Calculated properties

WCoSi (space group Amm2), +1.6% uniaxial strain along [010], other dimensions held / PET-OMAD-S (machine-learned potential) / E_strained − E_unstrained: 3.908 meV atom⁻¹ / uniaxial tensile stress (negative in compression): 6.314 GPa
tetragonal MgPbS2 (space group I4/mcm) / DFT-PBE / calculated density: 5.513 g/cm^3 / mean distance to the closest neighbouring atom: 2.664 Å / lattice parameter a: 7.285 Å / unit-cell edge length c: 6.712 Å / average nearest-neighbor distance at the 4-coordinate Mg site: 2.499 Å
cubic HfSiO4 (space group F-43m), biaxially strained by -1% in the (001) plane / DFT-PBE / wavenumber of the lowest-lying optical phonon at the Brillouin zone centre (negative if imaginary): 16.86 cm-1 / orientationally averaged electronic relative permittivity εr,∞: 2.233 [measured: unstrained HfSiO4 (phase not stated): electronic permittivity = 3.8]
hexagonal Ga2Mg4O7 (space group P63/mmc) / DFT-PBE / directionally averaged hole effective mass (harmonic mean): 2.578 m_0
GeS, atomically thin sheet / DFT-PBEsol / conduction band minimum below the vacuum level: 3.32 eV
trigonal Cd2AsCl (space group P3m1) / PET-OMAD-S+D3(BJ) (machine-learned potential) / wavenumber of the lowest-lying optical phonon at the Brillouin zone centre (negative if imaginary): 25.55 cm-1
tetragonal SbAlO3 (space group P4mm) / HSE06@PBE / calculated minimum direct energy gap: 2.978 eV
tetragonal NbZrPb2O6 (space group P4/mmm), at 12 gigapascals / LAK / DOS near EF (about ±0.2 eV): 0.423 states/eV per atom
As2STe2, atomically thin sheet / DFT-PBE / conduction-band effective mass: 0.09 m_0
trigonal Sr2AsNbTe6 (space group P-3m1) / DFT-PBEsol / DOS near EF (about ±0.2 eV): 0.462 states/eV per atom
trigonal Sn3NbS2Se6 (space group P3m1) / PBE+D3(BJ) / calculated density: 5.767 g/cm^3 / mean distance to the closest neighbouring atom: 2.649 Å / lattice parameter a: 3.707 Å / unit-cell edge length c: 23.88 Å / average nearest-neighbor distance at the 6-coordinate Nb site: 2.597 Å
monoclinic ordered Mg0.875Zn0.125O (space group P2/m), at 1.5 gigapascals / DFT-PBE / conduction-band effective mass: 0.34 m_0
rhombohedral Na2HCl (space group R-3m), biaxially strained by -1% in the (10-10) plane / DFT-PBE / lattice parameter a: 3.789 Å / unit-cell edge length c: 18.32 Å / calculated density: 1.819 g/cm^3 / mean distance to the closest neighbouring atom: 2.597 Å / minimum distance from Na to its nearest neighbors: 2.541 Å / distance from Na to its farthest first-shell neighbor: 2.770 Å
B2 CsI / DFT-PBE (remark: without LO-TO splitting) / highest Γ-point phonon frequency: 47 cm-1 [measured: highest zone-centre phonon = 63.7 cm⁻¹ (give or take 1.7)]
orthorhombic TiGeO4 (space group Cmmm), lattice parameters set to SnGeO4 values / DFT-PBEsol / Hill-averaged shear modulus GH: 106.7 GPa / isotropic Young's modulus in the Voigt–Reuss–Hill (VRH) scheme: 261.4 GPa
tetragonal WSe3 (space group P4/ncc) / PBE+D3(BJ) / formation energy from the elements: -0.02 eV/atom
monoclinic TiNiLi2S4 (space group P2/m), -1% strain applied along the [001] axis / DFT-PBEsol / calculated bandgap: 0.00 eV
monoclinic Sn2Ge5Se7 (space group C2/m), -3% strain applied along the [001] axis / DFT-PBEsol / E_strained − E_unstrained: 3.876 meV atom⁻¹ / uniaxial tensile stress (negative in compression): -1.744 GPa
monoclinic W4Nb3 (space group Cm), +3% [010]/[001] shear strain / optB88-vdW / calculated bandgap: 0.00 eV
hexagonal ordered W0.5Mo0.5N (space group P63/mmc), biaxially strained by -1.5% in the (0001) plane / PET-OMat-S (machine-learned potential) / cell volume per atom: 10.0 Å^3/atom
KNbO3 (space group Pm-3m) / DFT-PBE (remark: without LO-TO splitting) / highest Γ-point phonon frequency: 467 cm-1 [measured: highest zone-centre phonon = 815 cm⁻¹ (cubic, 1180 K, LO3 mode, IR reflectance)]
trigonal MoSnS2Se2 (space group P3m1), biaxially strained by +1.5% in the (0001) plane / r²SCAN+rVV10 / lattice parameter a: 3.499 Å / unit-cell edge length c: 24.92 Å / calculated density: 5.491 g/cm^3 / mean distance to the closest neighbouring atom: 2.573 Å / minimum distance from S to its nearest neighbors: 2.484 Å / distance from S to its farthest first-shell neighbor: 2.588 Å
cubic ordered Sc0.75Al0.25N (space group P-43m), -1.5% strain applied along the [110] axis / GW (G0W0@PBE) / calculated bandgap: 3.48 eV
monoclinic Mo3Ti3Si5 (space group Cm), at 3 gigapascals / DFT-PBE / DOS near EF (about ±0.4 eV): 0.655 states/eV per atom
perovskite ZrBaS3 (space group Pnma), +3% biaxial strain parallel to (010), zero out-of-plane strain / DFT-PBEsol / conduction-band effective mass: 0.29 m_0
L12-ordered CuAu3, +1.5% biaxial strain parallel to (001), zero out-of-plane strain / EAM (force field) / E_strained − E_unstrained: 7.035 meV atom⁻¹ / avg. in-plane stress (+ = tension): 4.625 GPa
Tl2Ba2CuO6 (space group I4/mmm), +1.5% biaxial strain in the (100) plane / SCAN / calculated bandgap: 0.00 eV
GeSi5N8 (space group Pm), -1.5% biaxial strain in the (001) plane / PBE+D3(BJ) / directionally averaged hole effective mass (harmonic mean): 1.114 m_0
CuPt-ordered InGaP2 (space group R3m), -1.5% biaxial strain in the (0001) plane / PBE+D3(BJ) (remark: without LO-TO splitting) / highest Γ-point phonon frequency: 363 cm-1 [measured: unstrained InGaP2 (alloy, F-43m): highest zone-centre phonon = 372 cm⁻¹ (infrared transmission)]
rhombohedral Al2Ga2In3P7 (space group R3m), biaxially strained by -1.2% in the (10-10) plane / DFT (LDA) / conduction-band effective mass: 0.14 m_0
alpha-Ca / DFT (r2SCAN) / DOS near EF (about ±0.2 eV): 1.196 states/eV per atom
orthorhombic ZrHfSrBaO6 (space group Pmmm), +0.75% [001]/[010] shear strain / MACE-MPA-0 (machine-learned potential) (remark: doubtful: the cells may differ in a second way, such as a distortion that only some of them made, so their differences needn't come from the stated change) / E_strained − E_unstrained: -2.476 meV atom⁻¹ / shear stress component: 0.122 GPa